Benchmark for MgFe2O4 (P4122)

Volume: experiment: 9.98 Å³/atom (diffraction) | calculated: DFT-r2SCAN 10.39 Å³/atom; r2SCAN+U 10.51 Å³/atom